DFT results

- Cu3SbSe4 in I-42m: vdW-DF2 length of lattice vector a 5.933 Å, lattice constant c 11.812 Å [measured: a = 5.649, c = 11.243 Å (tetragonal permingeatite, ceramic, XRD)]
- HgIn$_{2}$S$_{4}$ (mercury indium sulfide) in Fd$\bar{3}$m, structure relaxed at the r²SCAN level: evGW0 calculated band-gap energy 1.6 eV [measured: band gap 2.0 eV (spinel, 300 K, direct, optical)]
- CaTiSiO$_{5}$ (calcium titanium silicate) in C2/c: vdW-DF3-opt2 volume 12 Å^3/atom [measured: volume 11.43 Å³/atom (diffraction)]
- sulvanite copper niobium selenide in P$\bar{4}$3m: rev-vdW-DF2 calculated band-gap energy 1.3 eV [measured: band gap 2.13 eV (optical)]
- kieserite-type FeSO$_{4}$·H$_{2}$O: r2SCAN+D3 (remark: D3 may have made this false) length of lattice vector a 6.990 Å, lattice parameter b 7.561 Å, lattice constant c 7.546 Å, β 116.31 ° [measured: a = 7.086, b = 7.554, c = 7.78 Å (monoclinic kieserite type (alpha), single crystal, 293 K, C2/c setting, single-crystal XRD, on the paper's own axes)]
- Fe$_{2}$BP$_{3}$O$_{12}$ in P6$_{3}$/m: revPBE volume 12 Å^3/atom [measured: volume 11.52 Å³/atom (293 K, diffraction)]
- MnP-type PtGe in Pnma: revPBE volume 17 Å^3/atom [measured: volume 16.08 Å³/atom (diffraction)]
- cubic trivanadium silicide: r2SCAN length of lattice vector a 4.677 Å [measured: a = 4.71 Å]
- monoclinic chromium trichloride: vdW-DF-cx volume 22 Å^3/atom [measured: CrCl3 (P3212): volume 22.60 Å³/atom (diffraction)]
- CsTa₃O₆(SeO₃)₂ in P-3m1, #164: HSE06+D3 calculated minimum direct energy gap 4.25 eV
- double perovskite Ba2MgWO6 in Fm-3m, on the r2SCAN+D4 structure: r2SCAN optical dielectric constant 4.23
- AlV$_{4}$S$_{8}$ in F$\bar{4}$3m: optB86b-vdW spin magnetic moment of V 0.44 μ_B
- PdH (palladium hydride) in Fm$\bar{3}$m: vdW-DF-cx volume 9 Å^3/atom [measured: volume 8.12 Å³/atom (diffraction)]
- AlB2-type hafnium diboride in P6/mmm: PBEsol compression modulus 262 GPa [measured: bulk modulus 210 GPa (298 K, derived from measured Young's and shear moduli; common value for TiB2, ZrB2 and HfB2)]
- D03-ordered triiron aluminide: RPBE length of lattice vector a 5.803 Å [measured: a = 5.812 Å (cubic)]
- NdAlGe in I4$_{1}$md: r2SCAN0 E$_{f}$ -0.9 eV atom⁻¹
- orthorhombic europium trifluoride: rVV10 total magnetic moment per atom 1.5 Bohr magnetons per atom
- rhombohedral antimony in R$\bar{3}$m: r2SCAN length of lattice vector a 4.340 Å, lattice constant c 11.615 Å [measured: a = 4.308 Å (grey, rhombohedral)]
- SrMgF$_{4}$ (strontium magnesium fluoride) in P2$_{1}$: PBEsol length of lattice vector a 7.506 Å, lattice parameter b 16.865 Å, lattice constant c 7.782 Å, β 104.91 °
- NaGe$_{3}$P$_{3}$ in Pmc2$_{1}$: HSEsol length of lattice vector a 3.596 Å, lattice parameter b 8.362 Å, lattice constant c 10.338 Å [measured: a = 3.628, b = 8.407, c = 10.332 Å (93 K, diffraction, on the paper's own axes)]
- Na$_{2}$Ga$_{2}$GeS$_{6}$ in Fdd2: r2SCAN-L volume 24 Å^3/atom [measured: volume 23.31 Å³/atom (293 K, diffraction)]
- CsCl-type TiFe: vdW-DF-cx spin magnetic moment of Ti 0.00 μ_B, spin magnetic moment of Fe 0.00 μ_B
- chalcopyrite zinc germanium arsenide: MS2 compression modulus 71 GPa
- LaCu$_{2}$ in P6/mmm: optB86b-vdW length of lattice vector a 4.309 Å, lattice constant c 3.798 Å [measured: a = 4.346, c = 3.82 Å (300 K, powder X-ray diffraction)]
- cubic silicon diarsenide: revPBE+D3 E$_{f}$ 0.0 eV atom⁻¹ [measured: SiAs2 (Pbam): formation enthalpy -11.1 kJ/mol (298 K, direct synthesis drop calorimetry)]
- antiperovskite MgNi$_{3}$C: RPBE longitudinal acoustic velocity (v$_{L}$) 6.14 km/s, transverse sound speed c$_{T}$ 2.92 km/s, Debye temperature (Θ$_{D}$) 425 K [measured: Debye temperature 287 K (cubic antiperovskite, ceramic, calorimetric, specific heat at 8 T)]
- Sn$_{2}$P$_{2}$Se$_{6}$ (tin selenohypodiphosphate) in P2$_{1}$/c: r2SCAN+D4 calculated band-gap energy 1.4 eV [measured: band gap 1.73 eV (single crystal)]
- cubic rubidium hexaiodotellurate: BLYP length of lattice vector a 12.416 Å
- SbSeI (antimony selenoiodide) in Pnma: PBE0 E$_{f}$ -0.3 eV atom⁻¹ [measured: formation enthalpy -22.3 kcal/mol, or -0.322 eV/atom (vapour pressure measurement)]
- RuIn3 in P42/mnm: optB86b-vdW volume 23 Å^3/atom
- YFe$_{3}$ in R$\bar{3}$m: r2SCAN volume 16 Å^3/atom
- CaAlSiN$_{3}$ (CASN) in Cc, structure relaxed at the r²SCAN level: DD-RSH-CAM calculated band-gap energy 5.7 eV [measured: CaAlSiN3 (Cmc21): optical gap 5.3 eV (powder, absorption edge, approximate, diffuse reflection)]